First-principles data

1. In₄AlP₄As [I-4m2, #119], Zn at the Al position, sublattice concentration 1/5: rev-vdW-DF2 (remark: doubtful: it includes the strain energy of another functional's geometry) substitutional energy 1.33 eV
2. Hf₂Cu₃Ga [Fmmm, #69]: HSE enthalpy of formation -0.21 eV/atom
3. Zr₃Ta₄C₇ [C2/m, #12], Ti at the Zr position (site 1 of 2), sublattice concentration 1/9: HSE substitutional energy 0.31 eV
4. Mg₄Ag₅AuInHg [P2/m, #10]: GAM average volume per atom 19.9 Å³/atom
5. Al6Ge5 [R-3c], Ag substituting for Ge (6-fold site), 1 in 20: HSE (remark: doubtful: it includes the strain energy of another functional's geometry) substitutional energy 1.40 eV
6. Al₂GeSe [Pmmm, #47]: optB88-vdW average volume per atom 19.7 Å³/atom
7. Y₂IrSi₂ [C2/m, #12]: HSE DOS near EF (about ±0.2 eV) 0.489 states/eV per atom
8. Be₂Zn₂Te₃S [Cm, #8]: GGA-PBEsol polycrystalline longitudinal elastic wave velocity vl 4.416 km s⁻¹, transverse wave speed cT in a polycrystalline solid 2.449 km s⁻¹, Debye temperature ΘD from the average sound velocity 286.3 K
9. SrAl₂S₂Se₂ [Cccm, #66]: PET-OMAD-S+D3(BJ) (machine-learned potential) bulk modulus B0 40 GPa
10. Zn₃Ta₂O₈ [C2/c, #15]: mTASK calculated maximum gap around the Fermi energy 5.193 eV, calculated E_gap (HOMO-LUMO) 5.193 eV; vs measured: band gap 4.5 eV (powder, UV-Vis diffuse reflectance)
11. InSiTe₃ [P-31m, #162], Rh at the In position, sublattice concentration 1/6: r²SCAN+rVV10 substitutional energy 0.08 eV
12. GaAl₂BAs₄ [R3m, #160], Ge at the Ga position, sublattice concentration 1/4: HSE calculated maximum gap around the Fermi energy 0.999 eV, calculated E_gap (HOMO-LUMO) 0.000 eV
13. plutonium sesquioxide (Pu₂O₃) [P-3m1, #164], (0001) slab, 11.7 Å thick film: r²SCAN (remark: doubtful: it includes the strain energy of another functional's geometry) surface energy 0.83 J/m^2
14. HfTiGe [P4/nmm, #129], neutral Ge vacancy, calculated in a cell of 24 atoms: HSE DOS near EF (about ±0.4 eV) 0.622 states/eV per atom
15. potassium tetrafluorozincate (K₂ZnF₄) [I4/mmm, #139], (1 0 0) slab, 10.2 Å thick film: r²SCAN IP 5.96 eV
16. Cs₂PoAt₆ [Fm-3m, #225]: GGA-PBEsol polycrystalline shear modulus in the Voigt-Reuss-Hill approximation 5.64 GPa, VRH Young's modulus 14.76 GPa, c11 17.84 GPa, c12 10.32 GPa, c44 7.40 GPa